| Crystal | Space group | System | measured | Theory | Remark | Result |
|---|---|---|---|---|---|---|
| Cu2HfVO4 | P4/mmm | - | - | DFT (LDA) | doubtful: it includes the strain energy of another functional's geometry | E$_{form}$ -1.9 eV atom⁻¹ |
| MnFe | Pm$\bar{3}$m | uniaxial strain ∥ [111]: -3% | - | MACE-MPA-0 (machine-learned potential) | - | volume 11 Å3/atom |
| yttrium orthoaluminate | R$\bar{3}$ | - | YAlO3 (perovskite, Pnma): formation enthalpy = -1813.4 kJ/mol (298 K) | WC | doubtful: it includes the strain energy of another functional's geometry | E$_{form}$ -3.3 eV atom⁻¹ |
| SnSi$_3$C$_2$Ge$_2$ | Cmm2 | at p = 5 GPa | - | DFT-r2SCAN | - | volume 16 Å3/atom |
| PZO | Amm2 | uniaxial strain ∥ [010]: +1% | - | GLLB-SC | - | calculated energy gap 4.8 eV |
| Nb$_3$WO$_8$ | Cmmm | +1.5% biaxial strain parallel to (100) | - | WC | - | electronic density of states near the Fermi level (within about 0.4 eV) 0.481 states/eV per atom |
| Pb2ZrRuO6 | R3m | at 8 GPa | - | DFT-PBEsol | - | volume 13 Å3/atom |
| hcp ruthenium metal | - | - | a = 2.706 Å (hexagonal close-packed), density = 12.2 g/cm³ (hexagonal close packed) | DFT-r2SCAN | - | a-axis length 2.706 Å; length of lattice vector c 4.271 Å; volumetric mass density 12.39 g/cm3; nearest-neighbor distance averaged over all atoms 2.646 Å |
| ordered In$_{0.2}$Ga$_{0.8}$As | I$\bar{4}$ | - | - | PET-OMat-S+D3(BJ) (machine-learned potential) | - | C$_{44}$ 44.00 GPa; isotropic Poisson ratio (VRH) 0.272; Vickers hardness H$_V$ from an empirical formula 5.076 GPa; longitudinal wave speed c$_L$ in a polycrystal 4.489 km/s; v$_t$ (polycrystal) 2.514 km/s; elastic-constant Debye temperature T$_D$ 288.9 K |
| Zr$_2$CN | P4/mmm | at the lattice parameters of Ti$_2$CN | - | PET-OMat-S (machine-learned potential) | without LO-TO splitting | highest optical phonon frequency at Γ 711 cm-1 |
| HgO | P3221 | - | a = 3.577, c = 8.681 Å (diffraction), density = 11.14 g/cm³ (trigonal) | r2SCAN+D3(BJ) | - | a-axis length 3.584 Å; length of lattice vector c 8.746 Å; volumetric mass density 11.09 g/cm3; nearest-neighbor distance averaged over all atoms 2.063 Å |
| Mo3ReS6Se2 | P3m1 | +4.5% biaxial strain in the (0001) plane | - | PBE+D3(BJ) | - | volume 19 Å3/atom |